Simulation summary

AlScZnO4 (R3m, rhombohedral) / PBEsol / electron effective mass: 0.31 mₑ
Ga3InO6 (R3, rhombohedral), under biaxial strain of +3% in the (0001) plane, other dimensions fixed / WC / electron effective mass: 0.18 mₑ
AlGa2ScO6 (R3, rhombohedral) / r2SCAN / electron effective mass: 0.39 mₑ
InScN2 (R-3m, rhombohedral) / LDA / electron effective mass: 0.70 mₑ
Ag7CuO4 (R-3m, rhombohedral) / mBJ / electron effective mass: 1.25 mₑ
ScLiAg2Cl6 (Fm-3m, cubic), at a pressure of 1.5 GPa / r2SCAN / electron effective mass: 0.38 mₑ
TaScO4 (I-4m2, tetragonal), uniaxial [100] strain of +1.5% / GLLB-SC / electron effective mass: 0.66 mₑ
Sn2PbMgO6 (R3, rhombohedral) / LDA / electron effective mass: 0.70 mₑ
Sn2SSe3 (C2, monoclinic) / WC / electron effective mass: 0.20 mₑ
rhombohedral TiBaO3, under biaxial strain of +3% in the (0001) plane, other dimensions fixed / GLLB-SC / electron effective mass: 2.27 mₑ; vs measured: unstrained TiBaO3 (phase not stated): electron mass = 10 m_e (smallest effective mass, slightly oxygen-deficient)
AlGa2N3 (P63mc, hexagonal) / PBEsol / electron effective mass: 0.21 mₑ
lanarkite (Pb2SO5), -3% strain along [010], no Poisson relaxation / PBE / electron effective mass: 0.57 mₑ
Ga3PAs2 (Cm, monoclinic), uniaxial [001] strain of -2.4% / GLLB-SC (remark: doubtful: the result may have an error that comes from the set-up or the analysis) / electron effective mass: 0.09 mₑ
half-Heusler MgLiP (F-43m, cubic) / PBE+D3 / electron effective mass: 0.32 mₑ
GaInP2 (R3m, rhombohedral) / r2SCAN+D4 / electron effective mass: 0.09 mₑ; vs measured: GaInP2 (alloy, F-43m): electron mass = 0.092 m_e (film, optically detected cyclotron resonance)
GaIn2BiSe6 (R3, rhombohedral), shear strain of +1.8% between the [11-20] and [0001] directions / PBE / electron effective mass: 0.24 mₑ
SnGe2SiO8 (Imm2), at 4 GPa / rSCAN / electron effective mass: 0.29 mₑ
GeSi3O8 (C2/m), at 6 GPa / r2SCAN / electron effective mass: 0.48 mₑ
La2ZnO4 (I4/mmm, tetragonal), shear strain of +3.38% between the [110] and [001] directions / PBEsol / electron effective mass: 0.60 mₑ
NbHf2AlO8 (Cmm2, orthorhombic) / PBE (remark: doubtful) / electron effective mass: 1.12 mₑ
HfO2 (P42/nmc), -1% biaxial strain in the (001) plane / SCAN / electron effective mass: 0.88 mₑ
GaInO3 (R3c, rhombohedral), biaxial ε_∥ = +2%, (10-10) plane / r2SCAN / electron effective mass: 0.20 mₑ
Mo3WTe8 (Pmm2, orthorhombic) / rev-vdW-DF2 (remark: doubtful) / electron effective mass: 0.48 mₑ
ZrCe2O6 (P-3m1, trigonal) / PBEsol (remark: doubtful) / electron effective mass: 4.86 mₑ
FeLa2LiO6 (R-3, rhombohedral), biaxial ε_∥ = -1.2%, (0001) plane / r2SCAN / electron effective mass: 1.43 mₑ
Pb2Cs2Cl3Br3 (Pmmm, orthorhombic) / PBEsol / electron effective mass: 0.20 mₑ
TiZrCaSrO6 (P-42c, tetragonal), uniaxial [001] strain of +1% / r2SCAN+D3(BJ)-ATM (remark: doubtful) / electron effective mass: 1.29 mₑ
Sn3GeSe4 (Pm), +1% biaxial strain in the (001) plane, other dimensions held / rev-vdW-DF2 / electron effective mass: 0.22 mₑ
SnCdSe2, sheet, +3% uniaxial strain along a shortest lattice vector / PBEsol / electron effective mass: 0.32 mₑ
MoSnO5 (Pm, monoclinic) / PBEsol (remark: doubtful) / electron effective mass: 0.76 mₑ
In3P2As (Pmn21, orthorhombic) / r2SCAN / electron effective mass: 0.05 mₑ
wurtzite AlN (P63mc, hexagonal) / LDA / electron effective mass: 0.32 mₑ